When β-InGaO$_3$ is calculated with PET-OMAD-S (machine-learned potential), the volume is 12.4 Å³ per atom. Experiment gives InGaO3 (P63/mmc) a volume of 11.42 Å³/atom (diffraction).
We ran GGA-PBEsol on GeTi$_3$O$_8$ [No. 10] and found that its volume is 10.2 Å³ per atom.
We ran rev-vdW-DF2 on GeBi2Sb2Te7 [P-3m1] and found that its volume is 32.5 Å³ per atom.
We ran MACE-MPA-0 (machine-learned potential) on CSiO$_4$ [No. 82] and found that its volume is 10.8 Å³ per atom.